Calculated properties

Al₂Cd [Fm-3m] | r2SCAN | volumetric mass density 4.400 g/cc | mean distance to the closest neighbouring atom 2.732 Å | length of lattice vector a 6.309 Å | ⟨dNN⟩ (Cd site, 8-fold coordination) 2.732 Å
SnRhCa [P4/nmm] | HSE06 | frequency of the lowest Γ-point optical mode (negative values denote imaginary frequencies) 98.84 cm^-1
B2 CuPd, at p = 8 GPa | r2SCAN | mean atomic volume 12.7 Å³ per atom; vs experiment: CuPd (Pm-3m) at ambient pressure: volume 13.34 Å³/atom (diffraction)
K₂CsBr₃ [P-3m1] | r2SCAN | static relative permittivity 5.0
Ni₂AgMo [I-4m2], constrained to the MoRuNi₂ lattice | r2SCAN | average DOS within approximately ±0.2 eV of the Fermi level 0.980 states/eV per atom | average vF 2.397 10⁵ m/s | maximum site-projected spin moment 0.000 Bohr magnetons | orientationally averaged unscreened plasma frequency 3.764 eV | bare in-plane plasma frequency ωp,ab 4.330 eV | c-axis unscreened plasma energy 2.238 eV
SrNaSeCl [R3m] | PBEsol | static relative permittivity 9.0
TiPdNiAl [F-43m] | r²SCAN+rVV10 | average DOS within approximately ±0.2 eV of the Fermi level 0.807 states/eV per atom | average vF 3.138 10⁵ m/s
δ-SnAu, +3% axial strain along [1-100] at fixed cross-section | r2SCAN | mean distance to the closest neighbouring atom 2.849 Å | minimum first-shell coordination distance d_min of Au 2.791 Å | distance from gold to the furthest atom in its first coordination sphere 2.917 Å
RhLa₂CaBa [P4/mmm] | PBEsol (remark: without LO-TO splitting) | highest Γ-point phonon frequency 185 cm^-1
MoTiN [Imma] | WC | average DOS within approximately ±0.2 eV of the Fermi level 0.622 states/eV per atom
K2HgSnSe4 [I-42m], +1.5% biaxial strain in the (001) plane | HSE06 | frequency of the lowest Γ-point optical mode (negative values denote imaginary frequencies) 38.01 cm^-1
Ir₂LaB₂ [Fddd] | HSE06 | computed electronic band gap 0.00 eV